DFT results

crystal  space group  system  theory  remark  result  experimental value
Ba4Se3  C2/m  on the lattice of Sr4Se3  HSE06  -  mean density of states in a window of roughly ±0.2 eV centred on EF 0.466 states/eV per atom  -
HfCdMgO4  Imma  -  r2SCAN  -  electron band mass 0.35 m_e  -
Bi7SnCu4Ni2  Pm  -  WC  doubtful: it includes the strain energy of another functional's geometry  formation energy per atom 0.1 eV/atom  -
Co3Ni3Al5Ge  Cmm2  -  r2SCAN  -  density 6.661 g/cm3; average nearest-neighbour interatomic distance 2.449 angstrom; lattice parameter a 4.065 angstrom; unit cell dimension b 12.21 angstrom; cell length c 5.631 angstrom; average nearest-neighbor distance at the 14-coordinate Ni site 2.646 angstrom  -
GaMg2SbN4  Pmn21  -  PET-MAD-S 1.6 (machine-learned potential)  -  formation energy per atom -0.6 eV/atom  -
Ta2FeTeS5  Cm  -  r2SCAN+rVV10  -  computed energy band gap 0.0 eV  -
Cu2Pd6B  Fm-3m  -  PBEsol  -  mean atomic volume 13 Å^3/atom  -
Ir3TiSiGe  P-6m2  -  MACE-MPA-0 (machine-learned potential)  without LO-TO splitting  top zone-centre optical mode 266 1/cm  -
Fe4Pt3Co  C2/m  -  SevenNet-l3i5 (machine-learned potential)  -  shear modulus (VRH average) 51.30 GPa; modulus of elasticity (Hill average) 142.0 GPa; ν_VRH 0.384; polycrystalline P-wave velocity 4.499 km/s; S-wave velocity of the polycrystalline material 1.955 km/s; Debye temperature from elastic constants 276.7 K  -
LiO  Cmce  -  DD-r2SCANH  -  computed energy band gap 7.7 eV  LiO (P63/mmc): optical gap = 3.0 eV (powder, 295 K, UV/Vis diffuse reflectance)
AgMn2Hf3  P4/mmm  under 15 GPa  PBEsol  -  reflectivity at 589 nm 54.79 %; RI at 589 nm 3.709  -
In4Hf2WO12  P1  -  r2SCAN  -  mean atomic volume 12 Å^3/atom  -
Cu2Zr2GeSiSb2  P-4m2  -  HSE06  -  mean density of states in a window of roughly ±0.2 eV centred on EF 0.131 states/eV per atom; shear modulus (VRH average) 60.22 GPa; modulus of elasticity (Hill average) 152.4 GPa; elastic constant C11 199.2 GPa; elastic constant C12 77.60 GPa; elastic constant C13 78.07 GPa  -
wurtzite InSb  -  -  LDA (VWN)  -  computed energy band gap 0.0 eV  InSb (F-43m): band gap = 0.17 eV (298 K, direct)
C8H8N2O2  C2/c  under 1.5 GPa  GW (G0W0 from PBE)  -  computed energy band gap 3.9 eV  -
InCu3Ag  P-1  -  MS-PBEl  -  mean density of states in a window of roughly ±0.2 eV centred on EF 0.293 states/eV per atom  -
Cu4IrTi  F-43m  -  PET-OMAD-S (machine-learned potential)  -  mean atomic volume 12 Å^3/atom  -
UGeSe  I4/mmm  uniaxially strained by +1.5% along [001], zero transverse strain  mBEEF  -  mean density of states in a window of roughly ±0.2 eV centred on EF 1.609 states/eV per atom; spin polarization ratio near the Fermi energy 87.10 %; maximum site-projected spin moment 2.158 Bohr magnetons  unstrained UGeSe (UGeTe type, I4/mmm): ordered moment = 0.3 μB (for U)
B3P2As  Pmm2  -  vdW-DF3-opt1  doubtful: it includes the strain energy of another functional's geometry  formation energy per atom -0.3 eV/atom  -
LiYBaS3  P21/m  -  evGW0@r2SCAN  -  computed direct gap Eg,dir 3.323 eV  -
ZrSi5N8  I-4  -  GFN1-xTB (tight binding)  doubtful: the cell is unstable against strain in DFT  elastic constant C44 74.92 GPa; ν_VRH 0.361; polycrystalline P-wave velocity 8.598 km/s; S-wave velocity of the polycrystalline material 4.006 km/s; Debye temperature from elastic constants 603.4 K  -
ScInB2N4  P3m1  using the InAlB2N4 cell parameters  GW (G0W0 from r2SCAN)  -  onset of the high-absorption region (α ≥ 10/μm) 4.016 eV; reflectivity at 589 nm 18.95 %; RI at 589 nm 2.542; imaginary refractive index (589 nm) 0.000; RI at 193 nm 2.509; imaginary refractive index (193 nm) 1.016  -
V2AgScO7  C2  -  r2SCAN  -  formation energy per atom -2.6 eV/atom  -
Ru3Cd7  Im-3m  -  r2SCAN  -  mean density of states in a window of roughly ±0.4 eV centred on EF 0.625 states/eV per atom  -
CsLi2Br3  P-4m2  -  AM05  -  bulk modulus 16 GPa  -
In3Cu4Ni4Pd  P3m1  under 6 GPa  PBEsol  -  mean atomic volume 13 Å^3/atom  -
GaCdPd10As2  Pmmm  biaxially strained by +1% in the (100) plane  PET-OMAD-S (machine-learned potential)  -  E_strained − E_unstrained 1.742 meV/atom; mean biaxial stress (tension positive) 1.747 GPa  -
chalcopyrite-type ZnSiP2  -  biaxially strained by -2.4% in the (110) plane  N12  -  mean atomic volume 18 Å^3/atom  -
Li4Rb3KTe4  I4mm  biaxially strained by -0.5% in the (001) plane  r2SCAN  -  electron band mass 0.26 m_e  -
Te2Se  R3m  at 1 GPa  LDA  -  mean atomic volume 28 Å^3/atom  -
Bi2Ge2O7  Fd-3m  using the Bi2Sn2O7 cell parameters  HSE06  -  computed energy band gap 2.9 eV  -
Pb5S2SeTe2  I4mm  under 2 GPa  r2SCAN  -  electron band mass 0.54 m_e  -